DFT results

| compound | symmetry | system | method | remark | result | measured |
|---|---|---|---|---|---|---|
| famatinite Cu$_{3}$SbS$_{4}$ | No. 121 | - | GGA-PBEsol | doubtful | resistivity from phonons at 300 K (in the basal plane) 68.34 μΩ cm; resistivity from phonons at 300 K (along c) 105.1 μΩ cm; electron-phonon coupling constant λ 0.257; electrons' mean free path at 300 K 6.685 nm | - |
| Be | P63/mmc | at 10 GPa | r²SCAN | doubtful | resistivity from phonons at 300 K (in the basal plane) 2.299 μΩ cm | Be (hexagonal, P63/mmc) at ambient pressure: resistivity 3.12 μΩ cm (single crystal, in the basal plane, 273 K) |
| tetragonal TiW$_{3}$ | No. 123 | - | GGA-PBEsol | - | resistivity from phonons at 300 K (in the basal plane) 5.949 μΩ cm; resistivity from phonons at 300 K (along c) 6.762 μΩ cm; electron-phonon coupling constant λ 0.296; electrons' mean free path at 300 K 12.28 nm | - |
| palladium (Pd) | - | biaxially strained by -1% in the (001) plane | GGA-PBEsol | - | resistivity from phonons at 300 K (in the basal plane) 8.191 μΩ cm; resistivity from phonons at 300 K (along c) 8.004 μΩ cm; electron-phonon coupling constant λ 0.348; electrons' mean free path at 300 K 7.515 nm | unstrained Pd (Fm-3m): resistivity 10.8 μΩ cm (293 K); unstrained Pd (fcc, Fm-3m): resistivity 10.8 μΩ cm (273 K) |
| β-LiAl | Fd-3m | +2% biaxial strain in the (001) plane, other dimensions held | r²SCAN | - | resistivity from phonons at 300 K (in the basal plane) 35.89 μΩ cm; resistivity from phonons at 300 K (along c) 46.07 μΩ cm; electron-phonon coupling constant λ 0.236; electrons' mean free path at 300 K 14.97 nm | unstrained LiAl (Fd-3m): resistivity 21 μΩ cm (295 K), resistivity 27 μΩ cm (295 K) |
| wolfram (W) | - | biaxially strained by -2% in the (111) plane | GGA-PBEsol | - | resistivity from phonons at 300 K (in the basal plane) 4.745 μΩ cm; resistivity from phonons at 300 K (along c) 4.915 μΩ cm; electron-phonon coupling constant λ 0.299; electrons' mean free path at 300 K 17.77 nm | unstrained W (Im-3m): resistivity 5.5 μΩ cm (bulk value), resistivity 5.5 μΩ cm (293 K); unstrained W (bcc, Im-3m): electron–phonon coupling constant 0.25 |
| Nb$_{2}$CSn MAX phase | No. 194 | - | GGA-PBEsol | - | resistivity from phonons at 300 K (in the basal plane) 12.18 μΩ cm; resistivity from phonons at 300 K (along c) 25.61 μΩ cm; electron-phonon coupling constant λ 0.403; electrons' mean free path at 300 K 7.809 nm | resistivity 58 μΩ cm (300 K), resistivity 57.7 μΩ cm (211 MAX phase, 300 K) |
| hexagonal rhodium aluminide (RhAl) | No. 194 | - | GGA-PBEsol | - | resistivity from phonons at 300 K (in the basal plane) 11.00 μΩ cm; resistivity from phonons at 300 K (along c) 6.608 μΩ cm; electron-phonon coupling constant λ 0.318; electrons' mean free path at 300 K 9.268 nm | - |
| Cu2Al3 | P-3m1 | +1% biaxial strain in the (0001) plane | GGA-PBEsol | - | resistivity from phonons at 300 K (in the basal plane) 7.961 μΩ cm; resistivity from phonons at 300 K (along c) 9.900 μΩ cm; electron-phonon coupling constant λ 0.277; electrons' mean free path at 300 K 16.87 nm | - |
| hexagonal molybdenum monophosphide (MoP) | No. 187 | - | r²SCAN | - | resistivity from phonons at 300 K (in the basal plane) 12.53 μΩ cm; resistivity from phonons at 300 K (along c) 9.096 μΩ cm; electron-phonon coupling constant λ 0.278; electrons' mean free path at 300 K 10.64 nm | - |
| L12 Pt$_{3}$In | No. 221 | (001) plane strained biaxially by -1.5%, remaining dimensions unchanged | GGA-PBEsol | - | resistivity from phonons at 300 K (in the basal plane) 16.98 μΩ cm; resistivity from phonons at 300 K (along c) 18.06 μΩ cm; electron-phonon coupling constant λ 0.364; electrons' mean free path at 300 K 6.480 nm | - |
| alpha-NiS | P63/mmc | at 10 GPa | GGA-PBEsol | - | resistivity from phonons at 300 K (in the basal plane) 44.97 μΩ cm; resistivity from phonons at 300 K (along c) 23.89 μΩ cm; electron-phonon coupling constant λ 0.693; electrons' mean free path at 300 K 3.492 nm | - |
| hexagonal hafnium diboride (HfB$_{2}$) | No. 191 | at the lattice parameters of TiB$_{2}$ | GGA-PBEsol | - | resistivity from phonons at 300 K (in the basal plane) 2.833 μΩ cm; resistivity from phonons at 300 K (along c) 3.684 μΩ cm; electron-phonon coupling constant λ 0.109; electrons' mean free path at 300 K 72.72 nm | unstrained HfB2 (hexagonal, P6/mmm): resistivity 8.8 μΩ cm (298 K), resistivity 9 μΩ cm |
| breithauptite (nickel monoantimonide) | - | - | r²SCAN | - | resistivity from phonons at 300 K (in the basal plane) 7.739 μΩ cm; resistivity from phonons at 300 K (along c) 9.969 μΩ cm; electron-phonon coupling constant λ 0.277; electrons' mean free path at 300 K 12.84 nm | - |
| B2 cobalt monoaluminide | No. 221 | - | r²SCAN | - | resistivity from phonons at 300 K (in the basal plane) 3.474 μΩ cm; resistivity from phonons at 300 K (along c) 3.470 μΩ cm; electron-phonon coupling constant λ 0.056; electrons' mean free path at 300 K 86.05 nm | resistivity 14 μΩ cm (295 K) |
| hexagonal AlHfC$_{2}$ | No. 187 | - | r²SCAN | - | resistivity from phonons at 300 K (in the basal plane) 68.61 μΩ cm; resistivity from phonons at 300 K (along c) 15.55 μΩ cm; electrons' mean free path at 300 K 3.055 nm | - |
| sudburyite (PdSb) | P63/mmc | - | GGA-PBEsol | - | resistivity from phonons at 300 K (in the basal plane) 13.83 μΩ cm; resistivity from phonons at 300 K (along c) 15.93 μΩ cm; electron-phonon coupling constant λ 0.518; electrons' mean free path at 300 K 7.615 nm | - |
| 4H-metallic silver | No. 194 | - | GGA-PBEsol | - | resistivity from phonons at 300 K (in the basal plane) 1.913 μΩ cm; resistivity from phonons at 300 K (along c) 1.774 μΩ cm; electron-phonon coupling constant λ 0.136; electrons' mean free path at 300 K 47.26 nm | Ag (Fm-3m): resistivity 1.587 μΩ cm (polycrystal, 293 K, handbook value), electron–phonon coupling constant 0.11 (tunnelling); Ag (cubic, Fm-3m): resistivity 1.59 μΩ cm (293 K) |
| Ti2AlN | P63/mmc | - | GGA-PBEsol | - | resistivity from phonons at 300 K (in the basal plane) 16.47 μΩ cm; resistivity from phonons at 300 K (along c) 22.40 μΩ cm; electron-phonon coupling constant λ 0.266; electrons' mean free path at 300 K 8.706 nm | resistivity 25 μΩ cm (ceramic), resistivity 25 μΩ cm (MAX phase, 300 K, residual resistivity ratio 8.5) |
| hexagonal ReB2 | P63/mmc | at 8 GPa | r²SCAN | - | resistivity from phonons at 300 K (in the basal plane) 11.56 μΩ cm; resistivity from phonons at 300 K (along c) 2.702 μΩ cm; electron-phonon coupling constant λ 0.224; electrons' mean free path at 300 K 19.05 nm | - |
| tetragonal NbW | No. 123 | 3/3 SL | GGA-PBEsol | - | resistivity from phonons at 300 K (in the basal plane) 5.721 μΩ cm; resistivity from phonons at 300 K (along c) 8.964 μΩ cm; electron-phonon coupling constant λ 0.293; electrons' mean free path at 300 K 12.91 nm | - |
| AlB2-type scandium diboride | - | - | r²SCAN | - | resistivity from phonons at 300 K (in the basal plane) 8.456 μΩ cm; resistivity from phonons at 300 K (along c) 9.395 μΩ cm; electron-phonon coupling constant λ 0.319; electrons' mean free path at 300 K 13.47 nm | resistivity 55 μΩ cm (293 K, approximate, read from a figure), resistivity 15 μΩ cm (295 K) |
| TaHfCN | P4/mmm | - | GGA-PBEsol | - | resistivity from phonons at 300 K (in the basal plane) 15.22 μΩ cm; resistivity from phonons at 300 K (along c) 15.30 μΩ cm; electron-phonon coupling constant λ 0.759; electrons' mean free path at 300 K 4.958 nm | - |
| hexagonal close-packed elemental lithium | - | under uniaxial strain of -3% in the [0001] direction | GGA-PBEsol | - | resistivity from phonons at 300 K (in the basal plane) 10.31 μΩ cm; resistivity from phonons at 300 K (along c) 9.268 μΩ cm; electron-phonon coupling constant λ 0.357; electrons' mean free path at 300 K 10.52 nm | unstrained Li (Im-3m): resistivity 8.55 μΩ cm (273 K, conductivity); unstrained Li (bcc, Im-3m): resistivity 8.55 μΩ cm (273 K); unstrained Li (phase not stated): electron–phonon coupling constant 0.4 (recommended thermodynamic lambda) |